Within PET-OMat-S (machine-learned potential), AgPt2Zn (No. 123) is found to have an average volume per atom of 15.6 Å^3/atom.

MoSSe3W (No. 156) was studied in rev-vdW-DF2, where its average volume per atom equals 19.9 Å^3/atom.

C (No. 166) (+1% biaxial strain in the (0001) plane) was studied in LDA, where its average volume per atom equals 9.1 Å^3/atom. Experiment gives unstrained C (Fd-3m) a volume of 5.67 Å³/atom (313 K, diffraction).

AsGa8P7 (No. 146) (-1% biaxial strain in the (0001) plane) was studied in HSE06@PBE, where its calculated energy gap equals 0.71 eV.